DFT results

intermetallic Fe2CoPtNi8 [No. 38] (-3.6% uniaxial strain along [001], other dimensions held) was studied in PET-OMat-S (machine-learned potential), where its strain energy Es equals 17.02 meV atom⁻¹ and its σ (uniaxial, tension positive) equals -13.86 GPa.
Within GGA-PBEsol, SnMgO2 [P21/m] (-0.5% biaxial strain in the (001) plane) is found to have an electron effective mass m* of 0.63 m_e.
CuPt-ordered InGaP2 was studied in PBE+D3(BJ), where its harmonic average of the effective mass of holes over crystal directions equals 0.156 m_e.
intermetallic PtFe3 [No. 10] was studied in GGA-PBE, where its average distance from the Fe site to its 14 nearest neighbors equals 2.740 angstrom.
Within MACE-MPA-0 (machine-learned potential), TaMoO4 (tantalum molybdenum oxide) [No. 14] (+3.38% shear strain between [001] and [010]) is found to have a strain energy Es of 4.264 meV atom⁻¹ and a shear stress of 3.527 GPa.
Within GW (G₀W₀@PBE), WZ aluminum arsenide is found to have a calculated band gap of 2.4 eV. Measurements on AlAs (F-43m) find a band gap of 2.15 eV (300 K).
Within LDA, NaCl-type lanthanum monoselenide is found to have a mean atomic volume of 27 Å3/atom. As measured, it has a volume of 27.82 Å³/atom (diffraction).
zinc-blende aluminum antimonide (at 3 GPa) was studied in PBE0@PBE, where its calculated band gap equals 2.3 eV. As measured, AlSb (F-43m) at ambient pressure has a band gap of 1.62 eV (300 K).
Within optB88-vdW, Pt2In3Sn [R3m] is found to have a formation energy per atom of -0.4 eV/atom.
GeSi3 [No. 5] (-4.5% biaxial strain in the (001) plane) was studied in Tersoff (force field), where its mean atomic volume equals 21 Å3/atom.
Within GGA-PBEsol, GaPO4 (gallium phosphate) [No. 82] (remark: without LO-TO splitting) is found to have an ω_max(Γ) of 1034 cm^-1.
Within HSE06@PBE, Hf3ZrO8 (hafnium zirconium oxide) [No. 25] is found to have a calculated band gap of 6.4 eV.
HfWN2 [P-6m2] (at 4 GPa) was studied in SevenNet-0 (machine-learned potential), where its mean atomic volume equals 10 Å3/atom.
CsNa3S2 [C2/m] was studied in r²SCAN, where its formation energy per atom equals -1.2 eV/atom.
Mg2Cd3SeTe4 [No. 8] was studied in GGA-PBE, where its calculated Eg (direct) equals 1.094 eV.
Within LDA (VWN), intermetallic CaMn2Pb2 [No. 139] (spins ferromagnetic) is found to have a total magnetic moment per atom of 1.4 μB per atom.
Ga6As2PSb3 [No. 157] (on the lattice of Al6As2PSb3) was studied in GGA-PBE, where its mean NN distance equals 2.500 angstrom and its average distance from the Ga site to its 4 nearest neighbors equals 2.575 angstrom.
WCr3O8 (tungsten chromium oxide) [No. 6] was studied in GGA-PBE (remark: doubtful: the k-mesh, or the interpolation on it, may be too coarse), where its total magnetic moment per atom equals 0.6 μB per atom.
Within RPBE, AlB2-type scandium diboride [No. 191] (remark: without LO-TO splitting) is found to have an ω_max(Γ) of 751 cm^-1.
WPtSe2Te2 [No. 10] was studied in LDA, where its mean density of states in a window of roughly ±0.2 eV centred on EF equals 0.606 states/eV per atom.
Within SevenNet-l3i5 (machine-learned potential), LiCa2LaTi4O12 [No. 139] (remark: without LO-TO splitting) is found to have an ω_max(Γ) of 838 cm^-1.
Within SevenNet-0 (machine-learned potential), Co3NiSiGe [P3m1] is found to have a K0 of 193 GPa.
intermetallic IrSn2 [No. 225] was studied in CHGNet 0.3.0 (machine-learned potential), where its mean atomic volume equals 22 Å3/atom. When it is measured, the volume is 21.22 Å³/atom (diffraction).
β-silicon carbide (+3.6% uniaxial strain along [110], other dimensions held) was studied in GW (G₀W₀@PBE), where its calculated band gap equals 1.9 eV. Experimentally, unstrained SiC (cubic 3C zincblende, F-43m) has a band gap of 2.4 eV.